DFT results

[DFT-PBEsol] tetragonal YScInN3 (110) in I4mm, 9.4-Å-thick slab: ionization potential = 3.74 eV
[HSE06@PBE] tetragonal MgTaNbO6 (100) in P-421m, 4.7-Å-thick slab: ionization potential = 9.24 eV
[DFT-PBE] cubic boron antimonide (110) in F-43m, 3.7-Å-thick slab: ionization potential = 4.83 eV
[DFT (LDA)] orthorhombic germanium(II) selenide, nanosheet, N = 4 layers: ionization potential = 4.78 eV; vs experimental value: GeSe (orthorhombic (GeS-type, Pnma)): ionisation energy = 5.47 eV (photoemission)
[DFT-PBE] MgO in Fm-3m, (110) surface, 13.4 Å film: ionization potential = 4.63 eV; vs experimental value: MgO (Fm-3m): ionisation energy = 6.7 eV (MIES)
[PBEsol+D3] rhombohedral In2TeSe in R3m, nanosheet, 1L (remark: doubtful): ionization potential = 5.35 eV
[DFT-PBE] cubic cadmium(II) selenide (110) in F-43m, 6.4-Å-thick slab: ionization potential = 5.54 eV; vs experimental value: CdSe (phase not stated): ionisation energy = 6.62 eV (single crystal, (110) face, 1x1 surface)
[HSE06@PBE] Sb2Se2Te in R3m, sheet, 1 layer (remark: doubtful): ionization potential = 5.03 eV
[DFT-PBE] tetragonal hafnium titanate (100) in I-4m2, 5.9-Å-thick slab: ionization potential = 6.63 eV
[DFT-HSE06] SnPt2S2TeSe3, sheet (remark: doubtful): ionization potential = 6.13 eV
[HSE06@PBE] tetragonal Mg2CdZnO4 (110) in P4mm, 11.1-Å-thick slab: ionization potential = 5.94 eV
[DFT-HSE06] sodium hexafluoroarsenate(V), (001)-cut slab, ≈8-Å-thick layer with the outermost F substituted by H, indices in the ordered crystal's lattice basis: ionization potential = 9.53 eV